First-principles data

Fe2AlO4 spinel [Fd-3m] was studied in DFT-PBEsol, where its lattice constant a equals 8.259 Å. Experimentally, it has a = 8.31 Å (powder XRD).
Within DFT-PBEsol, cubic perovskite CsCdF3 [Pm-3m] is found to have a lattice constant a of 4.463 Å. Measurements on it find a = 4.467 Å (cubic perovskite, 300 K, synchrotron powder x-ray diffraction).
N3 Nb2 Ta1 [R32] (-1% biaxial strain in the (0001) plane) was studied in DFT-PBEsol, where its lattice constant a equals 5.026 Å and its lattice constant c equals 8.620 Å.
Al3As2Sb [P3m1] was studied in DFT-PBE, where its lattice constant a equals 4.171 Å and its lattice constant c equals 10.23 Å.
Within DFT-r2SCAN, Sb substituting for Si (site 2 of 2) in PtPdSi2 [Pmn21] (12.5% Sb) is found to have a lattice constant a of 3.610 Å, a lattice constant b of 5.679 Å, a lattice constant c of 6.123 Å, a mean distance from the doped site to its 8 nearest neighbours of 2.759 Å and a change in volume per atom of 4.950 %.
Ge1 Ni1 Pd1 [Pmn2_1] was studied in DFT-PBEsol, where its lattice constant a equals 3.918 Å, its lattice constant b equals 5.414 Å, its lattice constant c equals 7.439 Å, its density equals 10.01 g/cm³, its mean distance to the nearest neighbour equals 2.419 Å and its shortest distance between two atoms equals 2.385 Å. In the lab, Ge1 Ni1 Pd1 (PbFCl type, P4/nmm) shows a density of 9.74 g/cm³ (X-ray density, X-ray diffraction).
Within DFT-r2SCAN, C1 N1 Ta1 Ti1 [R3m] is found to have a lattice constant a of 3.085 Å and a lattice constant c of 15.21 Å.
Pt1 Si1 Sr1 [P2_13] was studied in DFT-PBE, where its lattice constant a equals 6.556 Å. In the lab, Pt1 Si1 Sr1 (P213) shows a = 6.499 Å (single crystal, 293 K, single-crystal X-ray diffraction).
Within DFT-PBEsol, Hf1 N2 O2 W1 [Pc] is found to have a lattice constant a of 4.994 Å, a lattice constant b of 5.031 Å, a lattice constant c of 5.189 Å, a density of 10.90 g/cm³, a mean distance to the nearest neighbour of 1.980 Å and a β of the conventional cell of 99.38 °.
F substituting for O (site 1 of 2) in BaZrO3 [I4/mcm] (1 in 18) was studied in DFT-PBE, where its lattice constant a equals 6.003 Å, its lattice constant c equals 8.447 Å, its mean distance from the doped site to its 2 nearest neighbours equals 2.239 Å and its change in volume per atom equals 0.609 %.
Within DFT-PBEsol, Cu substituting for Ru in B2 ZrRu [Pm-3m] (1 in 16) is found to have a lattice constant a of 3.233 Å, a mean distance from the doped site to its 8 nearest neighbours of 2.798 Å and a change in volume per atom of 0.106 %.
Within DFT-PBEsol, Cu2GaBi [P-6m2] is found to have a lattice constant a of 4.061 Å and a lattice constant c of 5.046 Å.
Within DFT-PBE, O2 Si1 [R32] is found to have a lattice constant a of 8.045 Å, a lattice constant c of 7.901 Å, a density of 2.028 g/cm³, a mean distance to the nearest neighbour of 1.629 Å and a shortest distance between two atoms of 1.624 Å. Experimentally, O2 Si1 (hexagonal) has a density of 2650 kg/m³, or 2.65 g/cm³ (298 K).
Gallium-site cadmium (CdGa) in Ga1 N1 O4 [I-4] (1/4 substitution) was studied in DFT-PBEsol, where its lattice constant a equals 4.672 Å, its lattice constant c equals 6.369 Å, its mean distance from the doped site to its 4 nearest neighbours equals 2.156 Å and its change in volume per atom equals 4.646 %.
S substituting for Se in Se [P3121] (1 in 27) was studied in PBE+D3(BJ), where its lattice constant a equals 4.057 Å, its lattice constant c equals 5.104 Å, its mean distance from the doped site to its 2 nearest neighbours equals 2.287 Å and its change in volume per atom equals -0.222 %.
ordered Hg0.5Zn0.5Te [R3m] was studied in DFT (LDA), where its lattice constant a equals 4.403 Å, its lattice constant c equals 21.64 Å, its density equals 7.147 g/cm³, its mean distance to the nearest neighbour equals 2.654 Å and its shortest distance between two atoms equals 2.600 Å.